Calculated properties

PBEsol gives Ti4CN3 (Pmmm) an intrinsic resistivity at 300 K of 15.1 uOhm cm.

r²SCAN gives ZrTiTa<sub>2</sub>Mo<sub>6</sub> (Amm2) (ε<sub>biax</sub> = -0.5% in the (001) plane) a longest Mo–X distance (X = first-shell neighbor) of 3.282 Å and a strain component in the direction normal to (001) of 0.490 %.

B1WC gives MgCN<sub>2</sub> (R-3m) a theoretical VBM–CBM gap of 5.00 eV.

PBEsol predicts that RhPS (P2<sub>1</sub>3) has a compression modulus of 185 GPa.

r²SCAN gives CuSnPTe (R3m) (remark: without LO-TO splitting) an ω<sub>max</sub>(Γ) of 332 cm^-1.

PBEsol predicts that ordered HgS<sub>0.75</sub>Te<sub>0.25</sub> (Amm2) has a mean atomic volume of 27.5 Å^3/atom.

RPA@r²SCAN predicts that HfPt2B2 (I4/mmm) has a formation enthalpy of -0.55 eV per atom.

HSE06 predicts that Ba<sub>2</sub>GeSe<sub>4</sub> (P2<sub>1</sub>/m) has a mean atomic volume of 31.7 Å^3/atom. Experiment gives it a volume of 30.72 Å³/atom (diffraction).

AFQMC predicts that SiS2 (P42/mnm) has a cohesion energy of 3.997 eV per atom. In the lab, SiS2 (Ibam) shows a cohesive energy of 4.21 eV per atom (heats of formation).

optB86b-vdW predicts that Ba<sub>3</sub>Al<sub>2</sub>Zn (P4/mmm) (remark: doubtful: it includes the strain energy of another functional's geometry) has a formation enthalpy of -0.14 eV per atom.

PBEsol predicts that NiGeO<sub>3</sub> (R-3) has a magnetization M of 0.40 μB per atom.

EAM (force field) gives ZrTiAg (P4/mmm) a lowest optical phonon frequency at Γ (imaginary shown as negative) of 69.37 cm^-1.